Calculated properties

When Bi₂CsF₇ (Cmmm) (under 7.5 GPa pressure) is calculated with r²SCAN0, the theoretical E_g^dir is 5.970 eV. When AlGaN₂ (C2/m) is calculated with HSE06, the theoretical E_g^dir is 3.560 eV. We ran rVV10 on LuS₄Ta (C2/c) (+0.5% [001] uniaxial strain) and found that its theoretical E_g^dir is 0.703 eV. We ran DD-RSH-CAM on beta-cristobalite-type GeO₂ (I4̄2d) (-1.2% [001] uniaxial strain) and found that its theoretical E_g^dir is 8.843 eV. In the lab, unstrained GeO2 (rutile, P42/mnm) shows a band gap of 4.68 eV. We ran HSE06 on β-Y2Si2O7 (C2/m) (+1.5% biaxial strain in the (100) plane) and found that its theoretical E_g^dir is 6.565 eV. When 1T-SnSe2 (P-3m1) (+3% biaxial strain in the (0001) plane) is calculated with TASK, the theoretical E_g^dir is 1.310 eV. Experimentally, unstrained SnSe2 (CdI2 type, P-3m1) has a smallest direct gap of 1.97 eV (single crystal, 77 K, allowed direct transitions, optical absorption edge). We ran r²SCAN+D4 on Sr5SSe4 (I4/mmm) (at 3 GPa) and found that its theoretical E_g^dir is 2.601 eV. When Cu2HfSe3 (P21/m) is calculated with HSE06, the theoretical E_g^dir is 1.287 eV. When NbO₄Rb₃ (I4/mmm) is calculated with HSE06, the theoretical E_g^dir is 1.038 eV. When AgTlTe (Pnma) is calculated with LDA, the theoretical E_g^dir is 0.581 eV. We ran DD-PBE0 on BN (Fmm2) (under +1.8% shear between [001] and [010]) and found that its theoretical E_g^dir is 6.759 eV. Measurements on BN (hexagonal layered, P63/mmc) find a smallest direct gap of 6.36 eV (film, 300 K, photocurrent excitation spectroscopy). We ran HSE06 on Cs2PtI2Br2 (Pmm2) and found that its theoretical E_g^dir is 2.802 eV and its orientationally averaged effective hole mass (harmonic average) is 2.943 m_0. We ran r2SCAN on GaHfLiPd (F4̄3m) (in the unit cell of LiTiPdGa) and found that its theoretical E_g^dir is 1.795 eV. When GeO₄Si (P1) (under 2 GPa pressure) is calculated with GLLB-SC, the theoretical E_g^dir is 7.813 eV. When GeNbRh (F4̄3m) ([110] axis strained by +1.5%, remaining dimensions unchanged) is calculated with revM11, the theoretical E_g^dir is 6.308 eV. When InGa3P2Sb2 (C2) is calculated with LDA, the theoretical E_g^dir is 0.489 eV. We ran HSE06 on BaBrSe (Immm) (in the unit cell of BaSeI) and found that its theoretical E_g^dir is 3.038 eV. When BiIZn (Cmcm) (+0.8% [001] uniaxial strain) is calculated with PBEsol0 (remark: doubtful), the theoretical E_g^dir is 1.020 eV. We ran LDA on AsBrS (P1̄) (under 4 GPa pressure) and found that its theoretical E_g^dir is 1.181 eV. When CdMg₂Se₄Zn (P4̄m2) ((110) plane strained biaxially by +2%, remaining dimensions unchanged) is calculated with HSE06, the theoretical E_g^dir is 2.481 eV. When BeTe₄Zn₃ (P4̄m2) (-1.2% isotropic strain within the (100) plane) is calculated with PBEsol, the theoretical E_g^dir is 1.649 eV. We ran QSGW on CN₄Zr₂ (P3̄m1) and found that its theoretical E_g^dir is 3.818 eV. We ran HSE06 on CaHf₂O₆Pb (Imm2) and found that its theoretical E_g^dir is 4.669 eV. When AlHfIrOs (F4̄3m) (in the unit cell of TiOsIrAl) is calculated with B3LYP, the theoretical E_g^dir is 1.472 eV.